Simulation summary

* Nb4Mo3Co2 in P-3m1: MS-PBEl N(E) within ~0.2 eV of E_F 0.861 states/eV per atom, spin polarisation near the Fermi level 24.68 %, largest single-site spin moment (m_max) 1.509 Bohr magnetons
* C4H4Br2 in P-1: SevenNet-0 (machine-learned potential) (remark: doubtful: it includes the strain energy of another functional's geometry) formation enthalpy -0.03 eV atom⁻¹
* Sc4ZrO in C2/c, +4.5% uniaxial strain along [100]: SevenNet-0 (machine-learned potential) strain energy -2.066 meV/atom, uniaxial stress σ (positive in tension) -1.021 GPa
* MoSe2 in P-6m2, P = 2 GPa: PBEsol+DMFT largest long-lived d-shell local moment in the paramagnetic state 0.030 Bohr magnetons, largest instantaneous d-electron local moment 1.746 Bohr magnetons
* Ag7Cu3 in C2/m: DFT (r2SCAN) d_min(Ag–first shell) 2.615 Å, distance from silver to the furthest atom in its first coordination sphere 3.016 Å
* chalcopyrite MgSiP2, -4.5% axial strain along [110] at fixed cross-section: DFT (PBEsol) hole effective mass m_h* harmonically averaged over directions 0.352 m_0, strain energy 17.06 meV/atom, uniaxial stress σ (positive in tension) -5.891 GPa
* Au5Sn in P2/m: DFT (r2SCAN) bulk modulus 127 GPa
* C8H6N2O2S4 in P-1, P = 3 GPa: r²SCAN+rVV10 conduction-band effective mass 0.58 m_0
* Al3PtAu2 in P4/mmm: DFT (LDA) atomic volume 15.0 Å³ per atom
* D019 Fe3Ga in P63/mmc, 120° magnetic order: WC N(E) within ~0.2 eV of E_F 1.404 states/eV per atom, largest single-site spin moment (m_max) 1.828 Bohr magnetons, ΔE vs. the FM-start solution 230.8 meV per Fe atom [observed: Fe3Ga (Fm-3m): ordered moment 1.5 μB (for Fe, 298 K, site A)]
* ScGaF6 in R-3: SevenNet-l3i5 (machine-learned potential) atomic volume 14.4 Å³ per atom
* ordered Pt3In0.5Al0.5 in P4/mmm: r²SCAN-L N(E) within ~0.2 eV of E_F 0.764 states/eV per atom
* C16F8I2 in P21/c, at 2 GPa: PET-MAD-S 1.6+D3(BJ) (machine-learned potential) atomic volume 13.4 Å³ per atom [observed: C16F8I2 (P21/c) at ambient pressure: volume 15.33 Å³/atom (123 K, diffraction)]
* Li6TaBiO8 in Fmm2, -3% uniaxial strain along [010], other dimensions held: SCAN+rVV10 calculated bandgap 2.79 eV
* Co7Cu in Imm2: DFT (r2SCAN) magnetization M 1.57 μB/atom
* Ca2ScTaO6 in P4/mmm: DFT (r2SCAN) atomic volume 12.9 Å³ per atom